DFT results

According to DFT-PBEsol, monoclinic Pt₃PdGeSi₃ [Pm, no. 6] (+2% axial strain in the [010] direction) has a volume of 15.2 Å³ per atom.
At the RPBE level, beta-Si3N4 [P63/m] (-1.6% biaxial strain in the (10-10) plane) shows a volume of 10.6 Å³ per atom. Measurements on unstrained Si3N4 (P63/m) find a volume of 10.42 Å³/atom (diffraction).
At the SevenNet-l3i5 (machine-learned potential) level, γ-dicobalt silicate (+1.5% biaxial strain parallel to (001)) shows a volume of 10.0 Å³ per atom. As measured, unstrained Co2SiO4 (Pnma) has a volume of 10.51 Å³/atom (2 K, diffraction).
According to PBE+D3(BJ), trigonal VHfSSe₃ [P3m1, no. 156] (AFM stacking of FM (101̄0) layers) has a volume of 20.7 Å³ per atom.